Formula, Space group, Case, Theory, Remark, Result, lab value
MgGeIn₂O₅, P3m1, -, TASK, -, effective mass of electrons 0.32 m0, -
Pt5ZnAl2, Cmmm, on the lattice of Ni5ZnAl2, WC, -, DOS within ~0.2 eV of E_F 0.121 states/eV per atom, -
GaOs₆Mn, P6̄m2, -, r2SCAN, -, DOS within ~0.2 eV of E_F 1.008 states/eV per atom, -
MnNb2S4Se2, P3m1, spins alternating (10-10) planes, HSE06, -, calculated energy gap 0.00 eV, -
Ti₂ZrSr₃O₉, P3̄m1, -, HSE06, -, calculated smallest direct gap 3.984 eV; hole effective mass (harmonic mean over directions) 1.137 m0, -
Ir₂MnGe, Fm3̄m, -, r2SCAN, -, ΔE_f -0.30 eV per atom, -
Lu2BiO2, I4/mmm, at 4 GPa, MS-PBEl, -, DOS within ~0.2 eV of E_F 0.106 states/eV per atom, -
Ag₃KRb₂Sb₂, R3̄m, ε_biax = -1% in the (101̄0) plane, PBEsol, -, average volume per atom 31.7 Å^3/atom, -
CH₇P₇O₄, Pc, at 4.5 gigapascals, rVV10, -, calculated energy gap 1.05 eV, -
Pt₅Gd₂Si₂, P4/mmm, -, r2SCAN, -, average volume per atom 17.4 Å^3/atom, -
AlV₂N, P6₃/mmc, -, HSE06, -, DOS within ~0.2 eV of E_F 0.428 states/eV per atom, -
Ni2GeS4, Fd-3m, -, PBEsol, -, average volume per atom 16.3 Å^3/atom, -
FeCo2Ni9, P4/mmm, -, EAM (force field), -, Hill-averaged shear modulus G_H 76.55 GPa; Hill-averaged Young's modulus 200.2 GPa; elastic stiffness c11 226.9 GPa; elastic stiffness c12 146.6 GPa; elastic stiffness c13 147.4 GPa; elastic stiffness c33 225.6 GPa, -
Ag₂O, Pnma, -, MACE-MPA-0 (machine-learned potential), -, ΔE_f -0.05 eV per atom, "Ag2O (Pn-3m): formation enthalpy = -31.05 kJ/mol, or -0.1073 eV/atom (298.15 K)"
Ni2Ge3Si, Aem2, at 1.5 GPa, v2-sregTM, -, DOS within ~0.4 eV of E_F 0.354 states/eV per atom, -
Ag₅Ti₂, I4/mmm, +1.5% axial strain in the [100] direction, PBEsol, -, "DOS within ~0.2 eV of E_F 0.421 states/eV per atom; strain energy E_s 0.918 meV atom⁻¹; uniaxial stress (+ tensile, − compressive) 1.206 GPa", -
VTe, Cmcm, ε_biax = +2% in the (001) plane, HSE06, -, largest atomic spin magnetic moment 2.400 Bohr magnetons, -
InK₂H₅, P4/mmm, -, r2SCAN, -, average volume per atom 17.7 Å^3/atom, -
C₁₂H₁₂Br₄CuN₂, P1̄, -, r2SCAN+D3(BJ), -, ΔE_f -0.20 eV per atom, -
CoIr₂Hf₄, R3̄m, -, PBEsol, -, magnetization M 0.11 μB per atom, -
AgAu₇, Fm3̄m, -, HSE12, -, DOS within ~0.2 eV of E_F 0.251 states/eV per atom, -
Ti3AuIn2, P4/mmm, -, TPSS, -, DOS within ~0.2 eV of E_F 0.949 states/eV per atom, -
Ga₄NAs₂Sb, R3m, with the lattice vectors of In₄NAs₂Sb, PBEsol, -, calculated energy gap 0.00 eV, -
MoNb₂O₈, Cmm2, at 7.5 gigapascals, DD-RSH-CAM, -, calculated smallest direct gap 3.623 eV, -
InAlPSb, P-4m2, -, HSE06, -, calculated smallest direct gap 0.811 eV, -
ZrKCs₂OF₅, I4mm, -, r2SCAN, -, bulk modulus B_0 37 GPa, -
6H-ZnS, -, -, HSE06, -, average volume per atom 19.9 Å^3/atom, "ZnS (4-layer polytype, P63mc): volume = 19.81 Å³/atom (diffraction)"
CuSF, C2/m, -, r2SCAN, doubtful: it includes the strain energy of another functional's geometry, ΔE_f -0.79 eV per atom, -
Ni₅Co₄Cu₃, Pmm2, -, r2SCAN, -, maximum distance from Co to its first-shell neighbors 2.551 angstrom, -
TlRb₂As, Amm2, -, PBEsol, doubtful: the gap is so narrow that the bands may be inverted, hole effective mass (harmonic mean over directions) 0.521 m0, -
Sn2ZnSSe2, Cmc21, -, r2SCAN, -, average volume per atom 28.3 Å^3/atom, -
MnS₂, P4₂/mnm, -, PBEsol+DMFT, -, calculated energy gap 0.00 eV, MnS2 (Pa-3): band gap = 2.0 eV (approximate value quoted from Zhou et al.)